Calculated properties

Formula  Space group  Case  Functional  Work function φ [eV]  expt.
Hf₃Ge₂  P4/mbm  (301) facet  DFT (PBEsol)  4.06  -
Cr3Si-type Nb₃Os  -  (221) facet  DFT (PBEsol)  3.88  -
Zr2Ru5SiB2  P4/mbm  (101) surface  DFT (r2SCAN)  3.79  -
La₃Zn₁₁  Immm  (112) facet  r2SCAN+rVV10  3.13  -
AlB2-type yttrium diboride  -  (101̄1) facet  DFT (r2SCAN)  3.20  -
Ta6CN2  P-31m  (2-1-12) surface  DFT (r2SCAN)  3.88  -
Ca2Pd2Sb  C2/c  (11-1) surface  DFT (r2SCAN)  3.37  -
MnAl₅  R3̄c  (112̄0) facet  DFT (r2SCAN)  4.15  -
KHg  P1̄  (010) facet  DFT (r2SCAN)  2.21  -
Zr3O  R-3c  (01-12) surface  r2SCAN+rVV10  3.65  -
MoRu2  Cmcm  (001) surface  DFT (r2SCAN)  4.62  -
Zr2O  Pbcn  (110) surface  DFT (r2SCAN)  2.72  -
SrAl₄  I4/mmm  (100) facet  DFT (r2SCAN)  3.67  SrAl4 (body-centred tetragonal, I4/mmm): work function 3.05 eV (film, (001) face, UPS secondary electron cutoff)
CeIr2  Fd-3m  (111) surface  DFT (PBEsol)  3.26  -
Sc₂OsIr  Fm3̄m  (331) facet  DFT (PBEsol)  4.10  -
NaAu2Sb2  C2/m  (31-1) surface  r2SCAN+rVV10  4.45  -
TiWTc2  Fm-3m  (221) surface  DFT (r2SCAN)  4.07  -
Hf₃P  P4₂/n  (101) facet  DFT (r2SCAN)  3.66  -
Nb₃Cu₂  I4/mmm  (110) facet  DFT (PBEsol)  4.62  -
AgSn₂Sb₃  Immm  (110) facet  DFT (r2SCAN)  4.40  -
HfZn₂Al  P4/mmm  (113) facet  DFT (PBEsol)  4.04  -
Hf₂TiN  Immm  (010) facet  DFT (r2SCAN)  3.41  -
Ni₇PtSi₈  P1̄  (001) facet, treated as non-magnetic  DFT (r2SCAN)  4.86  -
W₃GaAl₃Ge₂  C2  (001) facet  DFT (r2SCAN)  4.36  -
Rh₁₀GeAs₄  R3̄m  (112̄0) facet  DFT (r2SCAN)  4.76  -
Ta₃Rh  Pm3̄n  (221) facet  DFT (r2SCAN)  3.98  -
Ti5NbC3  C2/m  (10-1) surface  DFT (r2SCAN)  3.45  -
Sc₂Pd₅Ge₃  Cmc2₁  (100) facet  DFT (r2SCAN)  4.32  -
Y₅Se₃  Pnma  (011) facet  DFT (r2SCAN)  3.11  -
EuZnGe  P6₃/mmc  (101̄2) facet  r2SCAN+rVV10  3.60  -
NbW₄  R3̄m  (112̄0) facet  DFT (r2SCAN)  4.69  -
ScTiP  P4/nmm  (001) facet  DFT (r2SCAN)  2.41  -